{"compound": "NbWS4", "space_group": "Cm", "system": "sheet, 2 layers", "method": "PBE+D3(BJ)", "work function φ [eV]": 5.9}
{"compound": "θ-TaN", "space_group": "P-6m2", "system": "(11-20) surface, 5.9 Å film", "method": "DFT-PBE", "work function φ [eV]": 4.4, "experimental value": "TaN (phase not stated): work function = 4.3 eV (film, approximate, gate metal)"}
{"compound": "hcp Zn (0001) surface", "system": "12.4 Å film", "method": "DFT-PBE", "work function φ [eV]": 4.1, "experimental value": "work function = 4.4 eV (single crystal, (0001) face, photoemission)"}
{"compound": "monoclinic SnGe (100) surface", "space_group": "C2/m", "system": "16.1 Å film", "method": "DFT-PBEsol", "work function φ [eV]": 4.3}